First-principles data

As (arsenic) (space group Cmce), 2D sheet, 2 monolayers by rev-vdW-DF2 → cleavage energy 0.53 J m⁻²
NiBr2 (nickel(II) bromide) (space group R-3m), 2D sheet, 3 monolayers by LDA → calculated electronic band gap 0.45 eV [expt.: NiBr2 (R-3m): band gap 3.4 eV (film, 1 layer, 6 K, constant-current STS)]
LiGe2N3 (space group Cmc21) by r2SCAN → cell volume per atom 11.1 Å3/atom
Zr2Ag (space group I4/mmm), (001) slab, slab thickness = 6.1 Å by PBE → mean nearest-neighbor separation 2.981 Å, height difference between the highest and lowest nuclei in the film 3.776 Å, closest atom–atom distance 2.981 Å
TaMoSe4, Nb substituting for Ta in a sheet, 25% Nb by PBE (remark: doubtful) → density of states within about 0.4 eV of the Fermi energy 0.515 states/eV per atom
GeSi4 (space group C2/m), neutral point defect Ge_{i}, supercell of 30 atoms by PBEsol → calculated energy of the lowest unoccupied state relative to the highest occupied state 0.000 eV
GeC (germanium carbide) (space group Imm2), neutral point defect H_{i}, supercell of 30 atoms by PBE → density of states within about 0.4 eV of the Fermi energy 0.254 states/eV per atom
HfMoC (space group P3m1), O substituting for C, 1 in 9 by PBE → density of states within about 0.4 eV of the Fermi energy 0.526 states/eV per atom
rock-salt SnSe (space group Fm-3m), Sb substituting for Sn, 1 in 16 by PBEsol → lattice constant a 5.942 Å, average bond length at the dopant site (6 nearest neighbors) 2.939 Å, ΔV_atom/V_atom -0.226 %
CoSi2 (space group I4/mmm), under -1.2% of biaxial strain in the (001) plane by SCAN → density of states within about 0.4 eV of the Fermi energy 0.335 states/eV per atom
WS2 (tungsten disulphide) (space group P63/mmc), 2D sheet, 3 monolayers by LDA → ionisation energy 5.37 eV [expt.: WS2 (R3m): ionisation energy 5.74 eV (film, 1 layer)]
Janus PtSSe (space group P3m1), sheet, 5 layers by LDA → density of states within about 0.2 eV of the Fermi energy 0.156 states/eV per atom